First-principles data

When Cd2 Ni3 W1 in P4/mmm, tetragonal is calculated with GGA-PBEsol (remark: without LO-TO splitting), the top zone-centre optical mode is 239 cm-1.
We ran HSE06 on Cu3 Hg2 Pd1 in P-3m1, trigonal (remark: without LO-TO splitting) and found that its top zone-centre optical mode is 171 cm-1.
We ran HSE06+D3(BJ) on 1T-tantalum diselenide (uniaxial strain ∥ [11-20]: +1.6%) (remark: without LO-TO splitting) and found that its top zone-centre optical mode is 286 cm-1.
We ran HSE06 on Ti3Mo3Ge2Si in P-62m (remark: without LO-TO splitting) and found that its top zone-centre optical mode is 451 cm-1.
We ran GGA-PBEsol on Cu2ZnSiS4 in Pmn21 (+0.75% biaxial strain in the (001) plane) (remark: without LO-TO splitting) and found that its top zone-centre optical mode is 503 cm-1.
When O6 Pb1 Sc2 Sn1 in R3, rhombohedral (biaxially strained by +3% in the (0001) plane) is calculated with SevenNet-l3i5 (machine-learned potential) (remark: without LO-TO splitting), the top zone-centre optical mode is 589 cm-1.
When Au2 In1 Y2 in Cmmm, orthorhombic is calculated with r²SCAN (remark: without LO-TO splitting), the top zone-centre optical mode is 153 cm-1.
We ran PET-OMAD-S (machine-learned potential) on Cd1 K1 P1 in P6_3/mmc, hexagonal (remark: without LO-TO splitting) and found that its top zone-centre optical mode is 273 cm-1.
When MgLiVO4 in Cmcm (at 5 GPa) is calculated with GGA-PBEsol (remark: without LO-TO splitting), the top zone-centre optical mode is 923 cm-1.
When Au2 Br5 I3 Tl2 in P1, triclinic ((001)-plane biaxial strain: +3%, cell clamped out of plane) is calculated with r2SCAN+rVV10 (remark: without LO-TO splitting), the top zone-centre optical mode is 237 cm-1.
When Mo1 N3 Y1 in Cmcm, orthorhombic is calculated with SevenNet-l3i5 (machine-learned potential) (remark: without LO-TO splitting), the top zone-centre optical mode is 840 cm-1.
When Cu2 Ga3 La1 in P6/mmm, hexagonal is calculated with HSE06 (remark: without LO-TO splitting), the top zone-centre optical mode is 242 cm-1.
When Hf1 P1 Se1 in Immm, orthorhombic is calculated with GGA-PBEsol (remark: without LO-TO splitting), the top zone-centre optical mode is 382 cm-1.
When Hg1 Mg3 Mn2 S6 in P3m1, trigonal is calculated with HSE06 (remark: not the ground state; without LO-TO splitting), the top zone-centre optical mode is 397 cm-1.
We ran PET-OMat-S+D3(BJ) (machine-learned potential) on Al1 In1 S3 in R3m, rhombohedral (remark: without LO-TO splitting) and found that its top zone-centre optical mode is 497 cm-1.
We ran GGA-PBEsol on Cs2Cd2SSe2 in C2/m (-1% biaxial strain in the (100) plane) (remark: without LO-TO splitting) and found that its top zone-centre optical mode is 336 cm-1.
When Ga1 Ni2 Ta1 in Fm-3m, cubic (using the HfNi2Ga cell parameters) is calculated with LDA (remark: without LO-TO splitting), the top zone-centre optical mode is 180 cm-1.
When Hg5Se2Te3 in R3m (+0.75% uniaxial strain along [1-100]) is calculated with GGA-PBEsol (remark: without LO-TO splitting), the top zone-centre optical mode is 164 cm-1.
We ran GGA-PBEsol on Al1 C1 In1 Zr2 in P4/mmm, tetragonal (remark: without LO-TO splitting) and found that its top zone-centre optical mode is 705 cm-1.
When P2 Sb2 Sc1 Ti3 in P3m1, trigonal is calculated with r²SCAN (remark: without LO-TO splitting), the top zone-centre optical mode is 387 cm-1.
When Hf2 Rh3 Sc1 in P4/mmm, tetragonal is calculated with GGA-PBEsol (remark: without LO-TO splitting), the top zone-centre optical mode is 239 cm-1.
We ran PET-MAD-S 1.6 (machine-learned potential) on ThCr2Si2-type LaNi2As2 (biaxially strained by -1.5% in the (001) plane) (remark: without LO-TO splitting) and found that its top zone-centre optical mode is 243 cm-1.
When Pd1 W4 in Fmmm, orthorhombic is calculated with HSE06 (remark: without LO-TO splitting), the top zone-centre optical mode is 220 cm-1.
When Ag1 As1 Cl6 Rb2 in Fm-3m, cubic is calculated with GGA-PBEsol (remark: without LO-TO splitting), the top zone-centre optical mode is 279 cm-1.
We ran GGA-PBEsol on Al4 Ga3 Sb7 in I-4m2, tetragonal (remark: without LO-TO splitting) and found that its top zone-centre optical mode is 334 cm-1.
When fluorite-type PtAl2 in Fm-3m (+1.12% shear strain between [001] and [110]) is calculated with r²SCAN (remark: without LO-TO splitting), the top zone-centre optical mode is 297 cm-1.
When C1 Mg1 Ni1 Rh2 in P4/mmm, tetragonal is calculated with GGA-PBEsol (remark: without LO-TO splitting), the top zone-centre optical mode is 563 cm-1.
We ran PET-MAD-S 1.6 (machine-learned potential) on Ge1 Si2 Sn2 in R-3m, rhombohedral (remark: without LO-TO splitting) and found that its top zone-centre optical mode is 414 cm-1.
We ran r2SCAN+D3(BJ) on Te4Sb3AsBr4 in Cm (remark: without LO-TO splitting) and found that its top zone-centre optical mode is 205 cm-1.
When unstrained SrC2 (I4/mmm) is measured, the highest zone-centre phonon is 1850 cm⁻¹ (powder). We ran GGA-PBEsol on strontium dicarbide-I (biaxially strained by +1% in the (100) plane) (remark: without LO-TO splitting) and found that its top zone-centre optical mode is 1853 cm-1.
We ran r2SCAN+D3(BJ)-ATM on aluminium tantalate in F-43m, cubic (using the GaTaO4 cell parameters) (remark: without LO-TO splitting) and found that its top zone-centre optical mode is 992 cm-1.
When Ge2 Si5 Sn1 in Pmm2, orthorhombic is calculated with GFN1-xTB (tight binding) (remark: without LO-TO splitting), the top zone-centre optical mode is 461 cm-1.